1. CuPt-ordered In0.5Ga0.5Sb, (11-20) slab, thickness t = 11.4 Å: PW91 electron affinity 4.1 eV
2. Li2HfF6 in P-31m, #162, (11-20) slab, thickness t = 7.5 Å: HSE06@PBE electron affinity 2.6 eV
3. Hf2ZrS3Se3, sheet: DFT-PBE electron affinity 5.1 eV
4. rhombohedral GeSe, (11-20) slab, thickness t = 7.8 Å: DFT-PBE electron affinity 4.0 eV; vs measured: GeSe (Pnma): electron affinity = 4.27 eV (ionisation energy less the band gap)
5. orthorhombic ZnSb, (010) slab, thickness t = 3.9 Å: DFT (LDA) electron affinity 3.7 eV
6. rutile-type CaBr2, (001) slab, thickness t = 11.0 Å: PBEsol+D3 electron affinity 2.1 eV
7. 3C-AlN, (110) slab, thickness t = 9.3 Å: hybrid DFT (HSE06) electron affinity 2.5 eV; vs measured: AlN (wurtzite, P63mc): electron affinity = 1.9 eV (298 K)
8. Al2AsBi in R3m, #160, (11-20) slab, thickness t = 8.6 Å: hybrid DFT (HSE06) electron affinity 3.7 eV
9. SnGeS2Se2 in Pm, #6, ultrathin sheet, 2 ML: PBE0@PBE (remark: doubtful) electron affinity 5.0 eV
10. MgCdICl3, ultrathin sheet: DFT-PBEsol electron affinity 3.6 eV
11. 15R-ZnS, (11-20) slab, thickness t = 7.6 Å: HSE06+D4 electron affinity 3.0 eV; vs measured: ZnS (phase not stated): electron affinity = 3.9 eV (300 K)
12. AlBN2 in Cm, (010) surface, 6.7 Å film: DFT-PBE electron affinity 2.7 eV
13. CsKF2 in P4/mmm, (110) surface, 11.4 Å film: DFT (r2SCAN) electron affinity 0.3 eV
14. Ga2AlAs2Sb in Cm, #8, (010) slab, thickness t = 8.4 Å: DFT (r2SCAN) electron affinity 4.0 eV
15. ordered Hg0.2Mg0.8Te in I-4, #82, (100) slab, thickness t = 10.2 Å: RPBE electron affinity 3.9 eV
16. GaAlP2 in R3m, (11-20) surface, 7.8 Å film: LAK electron affinity 4.1 eV
17. HfZrO4 in I41/a, (110) surface, 7.1 Å film: PBE0@PBE electron affinity 1.1 eV
18. ordered Ga0.75Al0.25As in Cm, #8, (010) slab, thickness t = 8.2 Å: DFT-PBE electron affinity 4.0 eV
19. α-Ga2O3 in R-3c, (0001) surface, 6.7 Å film: HSE06@PBE electron affinity 3.7 eV; vs measured: Ga2O3 (C2/m): electron affinity = 4 eV (approximate)
20. CaFCl in P6_3/mmc, #194, (11-20) slab, thickness t = 3.9 Å: DFT-PBE electron affinity 2.6 eV
21. SiH in P-3m1, #164, ultrathin sheet, 5 ML: DFT (r2SCAN) electron affinity 3.0 eV
22. CaBrCl in P2/m, #10, (110) slab, thickness t = 3.5 Å: DFT (r2SCAN) electron affinity 1.9 eV
23. Cd2As2O7, (110) film, about 11 Å thick, with Se for the outermost O: rev-vdW-DF2 electron affinity 4.9 eV
24. wurtzite AlSb, (10-10) slab, thickness t = 15.2 Å: DFT-PBE electron affinity 3.8 eV; vs measured: AlSb (cubic, F-43m): electron affinity = 3.6 eV